DFT results

* tetragonal lead titanium oxide, +2% (110) biaxial strain: DFT-PBE ε_⊥ (normal to the (110) plane) -0.734 %
* ordered CdS0.5Te0.5 (space group P3m1, no. 156): DFT-PBEsol (remark: doubtful) modulus of rigidity (Hill average) 13.57 GPa, polycrystalline Young's modulus (Hill) 37.24 GPa, C11 66.84 GPa, C12 41.36 GPa, C13 35.01 GPa, C33 79.87 GPa
* InGaAl4N6 (indium gallium aluminum nitride) (space group Cm, no. 8), -2.25% uniaxial strain parallel to [100]: DFT-PBEsol longest Al–neighbour distance in the first coordination sphere 1.952 Å, strain averaged over the two transverse directions 0.596 %
* ordered W0.5Mo0.5SSe (space group Pm, no. 6), +3% biaxial (001) strain at constant perpendicular cell length: vdW-DF-cx computed energy gap 0.4 eV [expt.: W0.5Mo0.5SSe (alloy, P63/mmc): optical gap 1.74 eV (nanostructure, UV-Vis absorbance)]
* ScIn2GaO6 (scandium indium gallium oxide) (space group R3, no. 146), -2.4% uniaxial strain parallel to [11-20]: MACE-MPA-0+D3(BJ) (machine-learned potential) ΔE vs. the undeformed cell 4.126 meV per atom, applied uniaxial stress (σ > 0 for tension) -4.542 GPa
* ordered SnS0.5Se0.5 (space group Amm2, no. 38), -2% (001) biaxial strain: DFT (LDA) (remark: doubtful) computed energy gap 0.0 eV
* rock-salt scandium mononitride (space group Fm-3m, no. 225), +3.6% (001) biaxial strain: WC ΔE vs. the undeformed cell 37.74 meV per atom, mean in-plane normal stress in the tension-positive convention 13.67 GPa
* ZrPtNiSi2 (zirconium platinum nickel silicide) (space group I-4m2, no. 119): MACE-MPA-0 (machine-learned potential) modulus of rigidity (Hill average) 74.56 GPa, polycrystalline Young's modulus (Hill) 196.3 GPa, C11 236.0 GPa, C12 107.9 GPa, C13 157.0 GPa, C33 356.0 GPa
* ordered InP0.5Sb0.5 (space group R-3m, no. 166), using the In2AsSb cell parameters: DFT-PBEsol electronic density of states near the Fermi level (within about 0.2 eV) 0.548 states/eV per atom, average v_F 7.353 10⁵ m/s
* Na2NiV2O7 (space group P1): DFT-r2SCAN computed gap between occupied and unoccupied bands at the sampled k-points (may overestimate the band gap, reported as 0 below 0.1 eV) 1.71 eV
* WMoS4, sheet, +2.25% biaxial strain in its plane: GFN1-xTB (tight binding) ΔE vs. the undeformed cell 11.29 meV per atom, mean normal membrane stress (tension positive) 2.540 N/m
* CsLiSnN2 (space group P-4m2): GW (G0W0 from PBE) computed minimum vertical band gap 1.423 eV
* LuI2 (lutetium iodide) (space group Fm-3m, no. 225): DFT-PBEsol electronic density of states near the Fermi level (within about 0.2 eV) 0.769 states/eV per atom, average v_F 4.340 10⁵ m/s, orientationally averaged unscreened plasma frequency 3.858 eV, direction-averaged ρλ 17.03 10⁻¹⁶ Ω m²
* Pt3NiGeSi3 (space group Pm, no. 6), under 16 GPa: DFT-PBE cell volume per atom 14 A^3/atom
* ordered Zr0.5Hf0.5O2 (space group R-3m, no. 166): DFT (LDA) (remark: doubtful: it includes the strain energy of another functional's geometry) formation energy -3.9 eV per atom
* Fe2Al5Ge5 (iron aluminum germanide) (space group Cmcm, no. 63): DFT-PBE cell length a 5.474 Å, lattice constant b 12.43 Å, c-axis lattice parameter 11.33 Å
* BiSbSe2Te (space group R3m): DFT-PBEsol m_e* 0.11 m_e
* B2 W0.5Mo0.5: DFT-PBE electronic density of states near the Fermi level (within about 0.2 eV) 0.542 states/eV per atom, ΔE relative to Cmmm -9.43 meV per atom
* Au-In compound Au2In (space group P6_3/mmc, no. 194): DFT-PBEsol electronic density of states near the Fermi level (within about 0.2 eV) 0.284 states/eV per atom
* BiAlS3 (space group R3c), at 0.5 GPa: PET-OMAD-S (machine-learned potential) cell volume per atom 21 A^3/atom
* α-quartz-type iron(III) phosphate (space group P3_121, no. 152), -0.5% (11-20) biaxial strain: PET-OMat-S (machine-learned potential) (remark: not the ground state) ΔE vs. the undeformed cell 0.118 meV per atom, mean in-plane normal stress in the tension-positive convention -0.272 GPa
* anatase titania (space group I4_1/amd, no. 141), +2% biaxial (001) strain at constant perpendicular cell length: DFT-PBEsol ΔE vs. the undeformed cell 12.69 meV per atom, mean in-plane normal stress in the tension-positive convention 9.100 GPa
* VN (vanadium mononitride) (space group P-62m, no. 189): DFT-PBEsol calculated density 5.957 g/cm^3, mean distance to the closest neighbouring atom 1.916 Å, cell length a 4.861 Å, c-axis lattice parameter 2.654 Å, average V-site bond length (first coordination sphere) 1.983 Å [expt.: VN (face-centred cubic, Fm-3m): density 6.13 g/cm³]
* IrRuGe2 (space group Pmc21): DFT-PBE cell volume per atom 15 A^3/atom